At the PET-OMAD-S (machine-learned potential) level, VWO5 (I4mm) shows an atomic volume of 16.4 Å^3/atom.

At the PBE+D3(BJ) level, SnWS3Se (P3m1) (+1% biaxial strain in the (0001) plane) shows an atomic volume of 20.4 Å^3/atom.

According to LDA (VWN), Cu3Au-type SnPt3 (2 GPa) has a DOS near E_F (about ±0.2 eV) of 0.296 states/eV per atom and an average Fermi velocity of 3.120 10⁵ m/s.

According to HSE06@PBE, a 2D sheet of bismuth indium selenide (BiInSe3) (uniaxial strain of +3.6% in the sheet plane, transverse to the shortest primitive vector, no Poisson relaxation) has a valence band maximum below the vacuum level of 6.15 eV.

According to GGA-PBE, cubic SnSrO3 (ε_[001] = -2%, uniaxial) has a frequency of the lowest Γ-point optical mode (negative values denote imaginary frequencies) of 51.33 cm^-1, a mean electronic dielectric constant ε_∞ of 4.347 and a directionally averaged long-wavelength refractive index of 2.085.

At the GGA-PBE level, bismuth iron indium oxide (Bi2FeInO6) (R3) shows a largest local spin magnetic moment μ_spin of 3.934 μB.

According to rev-vdW-DF2, Fe2AsBr (P-6m2) (at 10 GPa) has a magnetic moment per atom of 0.84 μ_B/atom.

At the LDA level, magnesium titanium oxide (MgTiO3) (P4mm) shows an E_form of -3.11 eV atom⁻¹. Measurements on MgTiO3 (R-3) find a formation enthalpy of -1572 kJ/mol (powder, 298 K, quoted from thermochemical tables).

According to r²SCAN+rVV10, tantalum titanium telluride (TaTi3Te8) (P-3m1) has a DOS near E_F (about ±0.4 eV) of 0.469 states/eV per atom.

At the PET-OMat-S (machine-learned potential) level, delta′-NbN shows an E_form of -1.07 eV atom⁻¹. When NbN (hexagonal) is measured, the formation enthalpy is -56.8 kcal/mol.

According to PBEsol+U, strontium hafnium titanium oxide (Sr2HfTiO6) (I4/m) (ε_biax = +3% in the (110) plane, all other strains zero) has a total energy per atom referenced to zero strain of 28.98 meV atom⁻¹ and an avg. in-plane stress (+ = tension) of 11.19 GPa.

At the MACE-MPA-0 (machine-learned potential) level, niobium carbide (Nb5C6) (P63/mcm) (remark: without LO-TO splitting) shows a highest phonon wavenumber at q = 0 (without LO–TO splitting) of 616 cm^-1.

According to r²SCAN+D3(BJ), Al4Se3S (P3m1) (+1.6% (0001) biaxial strain) has a unit-cell parameter a of 3.752 Å, a unit cell dimension c of 16.16 Å, a density of 3.178 g/cm³, a nearest-neighbor distance averaged over all atoms of 2.425 Å, a shortest Al–neighbor distance in the first coordination shell of 2.363 Å and a maximum distance from Al to its first-shell neighbors of 2.571 Å.

According to RPBE, HfTeF2 (P4/mmm) has an elastic stiffness coefficient c44 of 21.19 GPa, a Voigt-Reuss-Hill Poisson ratio ν_VRH of 0.285, a polycrystalline longitudinal sound velocity of 4.608 km/s, a speed of sound (shear waves, polycrystal) of 2.527 km/s and an elastic-constant Debye temperature T_D of 287.8 K.

At the HSE06@PBE level, zirconium tin selenide (ZrSnSe4) (P-3m1) shows a calculated smallest direct gap of 1.791 eV.

According to SevenNet-l3i5 (machine-learned potential), iron nickel boride (FeNiB2) (Imma) (+1.5% (001) biaxial strain) has a total energy per atom referenced to zero strain of 3.470 meV atom⁻¹ and an avg. in-plane stress (+ = tension) of 4.572 GPa.

At the PBE0@PBE level, chalcopyrite BeSiN2 (uniaxial ε_[001] = +2.4%, ε_⊥ = 0) shows a calculated smallest direct gap of 5.611 eV.

According to PW91, a 2D sheet of nickel oxide (NiO) has a magnetic moment per atom of 0.58 μ_B/atom.

According to rev-vdW-DF2, SnHfTe3S (Pm) (shear strain of +3% between the [010] and [100] directions) (remark: doubtful) has a DOS near E_F (about ±0.2 eV) of 0.222 states/eV per atom.

According to GFN1-xTB (tight binding), SnSi7C8 (Cm) (6 GPa) has an atomic volume of 11.2 Å^3/atom.

According to GGA-PBE, copper oxide (CuO) (P42/mmc) (-1.5% (001) biaxial strain) has a unit-cell parameter a of 2.901 Å, a unit cell dimension c of 5.215 Å, a density of 6.018 g/cm³, a nearest-neighbor distance averaged over all atoms of 1.950 Å, a shortest Cu–neighbor distance in the first coordination shell of 1.950 Å and a maximum distance from Cu to its first-shell neighbors of 1.950 Å. In the lab, unstrained CuO (monoclinic, C2/c) shows a density of 6.4 g/cm³ (298 K).

According to GGA-PBE, barium zirconium lead oxide (Ba2ZrPbO6) (Fm-3m) (-2% (001) biaxial strain) has a total energy per atom referenced to zero strain of 11.16 meV atom⁻¹ and an avg. in-plane stress (+ = tension) of -5.820 GPa.

According to LDA, lithium tantalum niobium oxide (Li2TaNbO6) (C2) (+1% (100) biaxial strain) has a hole conductivity effective mass (directional harmonic mean) of 1.462 m_0.

At the GGA-PBE level, intermetallic Ti3Sn (Pm-3m) (ε_[001] = +1.5%, uniaxial) shows an atomic volume of 18.1 Å^3/atom.